Calculated properties

| Compound | Symmetry | lab value | Functional | Remark | Volume per atom [Å³ per atom] |
|---|---|---|---|---|---|
| Ni4Pd | C2/m | - | DFT-PBEsol | - | 11.3 |
| TiTaW2 | Imm2 | - | PET-OMat-S (machine-learned potential) | - | 16.7 |
| Mo3TaCN | Imm2 | - | DFT (r2SCAN) | - | 12.5 |
| Hg2Zn2SSeTe2 | Pmm2 | - | DFT-PBEsol | - | 27.3 |
| In4AgCu3Zr4Mg4 | P-43m | - | DFT (r2SCAN) | - | 19.4 |
| Ni4La4Ge2AsP | Imm2 | - | DFT (r2SCAN) | - | 20.5 |
| Ni2Ti3Zr2 | C2/m | - | DFT-PBEsol | - | 16.5 |
| Ga2Ni2RuFeMn2 | P-4m2 | - | HISS | doubtful | 13.1 |
| In5Bi | R32 | - | PET-MAD-S 1.6 (machine-learned potential) | - | 27.4 |
| FeMn2B2 | P4/mbm | - | DFT-PBEsol | - | 8.4 |
| Pd6BC | P312 | - | TM | - | 13.0 |
| Fe4Co8SiGe3 | Pm-3m | - | DFT (r2SCAN) | - | 11.5 |
| NiTeS | P3m1 | - | rVV10 | - | 19.6 |
| CoVAs | Pnma | - | PET-OMat-S (machine-learned potential) | - | 12.8 |
| Ca2AgAuPb4 | P-4m2 | - | PET-OMat-S (machine-learned potential) | - | 27.2 |
| LaGe | Cmcm | volume = 26.46 Å³/atom (diffraction) | PET-OMat-S (machine-learned potential) | - | 27.1 |